GGA-PBEsol gives Ca2TiGeN4 (space group I-4) (-2% biaxial strain in the (001) plane) a volume of 13.8 Å³ per atom.

PBE+D3(BJ) predicts that Al3B5N4P4 (space group Cm, no. 8) (ε_[100] = -3%, uniaxial) has a volume of 11.4 Å³ per atom.

Tersoff (force field) gives SiGe (space group P21/m, no. 11) ((001) plane strained biaxially by -2%) a volume of 20.7 Å³ per atom.

r²SCAN gives WMo3N4 (space group C2/m, no. 12) ((100) plane strained biaxially by -2.4%) a volume of 9.7 Å³ per atom.

PET-MAD-S 1.6 (machine-learned potential) predicts that TlNbSn2 (space group P63mc, no. 186) has a volume of 23.7 Å³ per atom.

GGA-PBEsol gives CoFe (space group P-6m2, no. 187) a volume of 9.8 Å³ per atom. Measurements on CoFe (Pm-3m) find a volume of 11.66 Å³/atom (diffraction).

RPBE gives CdHgTe2 (space group P3m1) a volume of 38.4 Å³ per atom.

r²SCAN gives Ta (space group Im-3m, no. 229) (pressure: 2 GPa) a volume of 18.0 Å³ per atom. In the lab, Ta (Im-3m) at ambient pressure shows a volume of 18.06 Å³/atom (diffraction).

PBE+U predicts that Eu14Ga3As9P3 (space group R3, no. 146) has a volume of 27.8 Å³ per atom.

GFN1-xTB (tight binding) gives In7P5As2 (space group R3m, no. 160) ((0001) plane strained biaxially by +1.5%) a volume of 27.4 Å³ per atom.

Stillinger-Weber (force field) predicts that Zn4S3Se (space group Pm) has a volume of 20.7 Å³ per atom.

PET-OMat-S (machine-learned potential) gives Sr2HfTiO6 (space group P4/mmm) (-0.5% uniaxial strain along [100]) a volume of 13.2 Å³ per atom.

revPBE+D4 predicts that MgS2 (space group P63/mmc, no. 194) has a volume of 19.9 Å³ per atom.

PET-OMat-S (machine-learned potential) gives ZrTiSi2 (space group Pmmm, no. 47) (pressure: 4 GPa) a volume of 15.9 Å³ per atom.

PET-OMat-S (machine-learned potential) predicts that NaLiPd6 (space group C2/m, no. 12) ((001) plane strained biaxially by -2%) has a volume of 15.2 Å³ per atom.

GGA-PBE predicts that HoDy2Ni (space group Pnma) has a volume of 25.6 Å³ per atom.